When monoclinic Li<sub>5</sub>Cu<sub>7</sub> (C2/m) is calculated with r2SCAN meta-GGA, the volume is 12.2 Å³ per atom.
When monoclinic Hf<sub>5</sub>C<sub>4</sub>O (C2/m) is calculated with r2SCAN meta-GGA, the volume is 12.4 Å³ per atom.
We ran r2SCAN meta-GGA on CaLaZnNbO6 (Pc) (no spin) and found that its volume is 12.4 Å³ per atom.
When trigonal Sn<sub>3</sub>TeS<sub>2</sub> (P-3m1) is calculated with rev-vdW-DF2, the volume is 26.9 Å³ per atom.
When NbMn2Ni9 (P4/mmm) is calculated with r2SCAN meta-GGA, the volume is 11.5 Å³ per atom.
We ran r2SCAN meta-GGA on monoclinic Y<sub>2</sub>Nb<sub>2</sub>C<sub>3</sub> (C2/m) and found that its volume is 15.7 Å³ per atom.
We ran r2SCAN meta-GGA on monoclinic PdSi<sub>31</sub>B<sub>16</sub>P<sub>16</sub> (C2) and found that its volume is 15.2 Å³ per atom.
We ran r2SCAN meta-GGA on B19 MoIr (Pmma) and found that its volume is 14.7 Å³ per atom. When it is measured, the volume is 14.64 Å³/atom (diffraction).
We ran DFT (PBEsol) on hexagonal Hf<sub>4</sub>SnC<sub>3</sub> (P6<sub>3</sub>/mmc) and found that its volume is 14.6 Å³ per atom.
We ran r2SCAN+U on CuFe2V3O12 (P-1) and found that its volume is 12.8 Å³ per atom.
When Ag2ZnSiTe4 (I-4) is calculated with r2SCAN+rVV10, the volume is 29.4 Å³ per atom.
We ran r2SCAN+rVV10 on monoclinic Cu<sub>2</sub>MnTe<sub>3</sub> (P2<sub>1</sub>/m) and found that its volume is 23.4 Å³ per atom.
When ScSe2 (C2/m) is calculated with r2SCAN meta-GGA, the volume is 24.4 Å³ per atom.
When La3Co2TlSn6 (Cmmm) is calculated with r2SCAN+rVV10, the volume is 24.6 Å³ per atom.
We ran r2SCAN meta-GGA on monoclinic Ta<sub>5</sub>Co (C2/m) and found that its volume is 16.9 Å³ per atom.
We ran r2SCAN meta-GGA on hexagonal Ta<sub>12</sub>Al<sub>3</sub>C<sub>8</sub> (P6<sub>3</sub>/mcm) and found that its volume is 13.2 Å³ per atom.